Calculated properties

At the PBE level, tetragonal Zn₂SiS₄ (space group No. 121) shows a theoretical least direct gap of 3.00 eV.

At the r2SCAN+rVV10 level, HfSnF8 (space group C2/c) shows a theoretical least direct gap of 5.44 eV.

At the HSE06 level, CaMgBe2Se4 (space group I-4) shows a theoretical least direct gap of 3.40 eV, a density of 3.67 g/cm³ and an energy above competing phases of 154 meV/atom.

According to r2SCAN, cubic FeTcTi₂ (space group No. 225) has a formation energy of -0.4 eV/atom.

At the LDA level, tetragonal ZnLaSb (space group No. 129) (compare: mixture) shows a volume in LDA of 24.39 Å³ per atom and a formation energy in LDA of -0.621 eV per atom.

At the HSE06 level, LiTl2LuF6 (space group R-3m) shows a theoretical least direct gap of 5.90 eV, a theoretical band gap with spin-orbit coupling of 5.54 eV, a density of 6.67 g/cm³ and an energy above competing phases of 30 meV/atom.

At the r2SCAN level, Ba2B5O9Cl (space group C2) shows a density of 3.84 g/cm³, an energy above competing phases of 10 meV/atom and a cohesive energy of 6.50 eV/atom. Measurements on Ba2B5O9Cl (Pnn2) find a density of 3.75 g/cm³ (Eu-doped).

According to r2SCAN, rhombohedral AlScLa₂O₆ (space group No. 148) has a density of 6.14 g/cm³ and a cohesive energy of 6.96 eV/atom.

According to r2SCAN, Ba2Mn2O5 (space group C2) has a density of 5.98 g/cm³ and a cohesive energy of 5.31 eV/atom.

At the HSEsol level, hexagonal NbNaSe₂ (space group No. 194) shows a volume of 20 Å³/atom. In the lab, NbNaSe2 (P63/mmc) shows a volume of 20.10 Å³/atom (diffraction).

According to PBE, W2P (space group P4/nmm) has a volume of 15 Å³/atom.

At the r2SCAN+U level, Mn3Ta6O11 (space group P-3m1) shows a density of 9.67 g/cm³ and an energy above competing phases of 24 meV/atom.